Computed values

We ran PET-MAD-S 1.6+D3(BJ) (machine-learned potential) on Al2S2Se (space group #12) (remark: without LO-TO splitting) and found that its maximum zone-center phonon frequency (no LO-TO splitting) is 512 1/cm.
We ran r2SCAN meta-GGA on a neutral Sn vacancy defect (VSn) (site 2 of 3) in Sn3SbBi3 (space group #2) (supercell of 28 atoms) and found that its electronic density of states near the Fermi level (within about 0.4 eV) is 0.495 states/eV per atom.
We ran r2SCAN meta-GGA on CuMnBiSe3 (space group #11) (remark: not the ground state) and found that its unit cell dimension a is 8.098 Å, its unit-cell edge length b is 4.042 Å, its unit-cell edge length c is 8.609 Å, its D_calc is 6.885 g/cc, its avg. NN distance r_NN is 2.594 Å and its cell angle beta (conventional cell) is 104.9 °.
When CsYMnBr6 (space group #149) is calculated with r2SCAN meta-GGA (remark: doubtful), the harmonic average of the effective mass of holes over crystal directions is 4.199 m0.
When Mn3Co5 (space group #25) is calculated with DFT (PBEsol) (remark: doubtful), the formation energy per atom is -0.01 eV atom⁻¹.
When Pb2Sn8SeSTe8 (space group #65) is calculated with r2SCAN meta-GGA, the cell volume per atom is 31.6 Å3/atom.
When a Rb substitutional on K (site 1 of 2) in TlK2AsCl6 (space group R3) (1 in 6) is calculated with PET-OMat-S (machine-learned potential), the substitution energy E_sub is -0.01 eV.
When a (110) slab of scandium orthoniobate (space group #12) (3.7 Å slab) is calculated with r2SCAN meta-GGA, the calculated E_gap is 4.42 eV. As measured, bulk ScNbO4 (monoclinic wolframite-type, P2/c) has a band gap of 4.8 eV (powder, UV-vis diffuse reflectance).